Calculated properties

tetragonal VRuNi<sub>2</sub> in P4/mmm by HISS -> bulk modulus K 278 GPa
ZnGaAsO in Pca21 by SevenNet-l3i5 (machine-learned potential) -> bulk modulus K 72 GPa
cubic MgInBi in F-43m by WC -> bulk modulus K 40 GPa
orthorhombic Ti<sub>3</sub>RuPt<sub>2</sub>Fe<sub>3</sub>Al<sub>3</sub> in Imm2 by DFT (r2SCAN) (remark: doubtful) -> bulk modulus K 182 GPa
tetragonal In<sub>2</sub>AlP<sub>2</sub>As in I-4m2 by PET-OMAD-S+D3(BJ) (machine-learned potential) -> bulk modulus K 72 GPa
rhombohedral Cd<sub>3</sub>Zn<sub>4</sub>Te<sub>7</sub> in R3m by PET-OMat-S (machine-learned potential) -> bulk modulus K 37 GPa
orthorhombic diantimony tritelluride in Fdd2 by DFT (PBEsol) (remark: doubtful: it relaxed to a cell whose proportions differ from the given one's by over 8%) -> bulk modulus K 24 GPa; vs experimental value: Sb2Te3 (alpha, rhombohedral, R-3m): bulk modulus 36.1 GPa (powder, equation of state from earlier experiments)
rhombohedral Hg<sub>7</sub>Se<sub>2</sub>Te<sub>5</sub> in R3m by Stillinger-Weber (force field) -> bulk modulus K 45 GPa
AlSb in F-43m by AFQMC -> bulk modulus K 62 GPa; vs experimental value: bulk modulus 58.2 GPa
rhombohedral PdAlO<sub>2</sub> in R-3m by hybrid DFT (HSE06) -> bulk modulus K 209 GPa
Al2NP in Cm by DFT (PBEsol) -> bulk modulus K 126 GPa
cubic ordered HfAuIn<sub>0.25</sub>Ga<sub>0.75</sub> in P-43m by HSE12 -> bulk modulus K 134 GPa
trigonal CuPdAu<sub>7</sub> in P312 by hybrid DFT (HSE06) -> bulk modulus K 146 GPa
cubic Ti<sub>6</sub>IrSb in Pm-3 by optB88-vdW -> bulk modulus K 141 GPa
tetragonal ordered Hf<sub>0.5</sub>Zr<sub>0.5</sub>TaSi in I4mm by hybrid DFT (HSE06) -> bulk modulus K 171 GPa
V4SiC2P in P-6m2 by DFT (PBEsol) -> bulk modulus K 228 GPa
hexagonal BaCuSn in P-6m2 by DFT (PBEsol) -> bulk modulus K 45 GPa
monoclinic Y<sub>4</sub>ZrScZn<sub>6</sub> in C2/m by SevenNet-l3i5 (machine-learned potential) -> bulk modulus K 66 GPa
trigonal sodium hexafluorostannate(IV) in P-31m by PET-MAD-S 1.6 (machine-learned potential) -> bulk modulus K 49 GPa
tetragonal MoV<sub>4</sub> in I4/m by MACE-MPA-0 (machine-learned potential) -> bulk modulus K 202 GPa
orthorhombic Ta₂NbWRu₂ in Cmmm by hybrid DFT (HSE06) -> bulk modulus K 273 GPa
MgThI4Br2 in C2/m by HSE06+D3(BJ) -> bulk modulus K 14 GPa
Mo4AsP7 in P3m1 by DFT (PBEsol) -> bulk modulus K 149 GPa
ZrVNi2Ge4 in P4mm by MACE-MPA-0 (machine-learned potential) -> bulk modulus K 121 GPa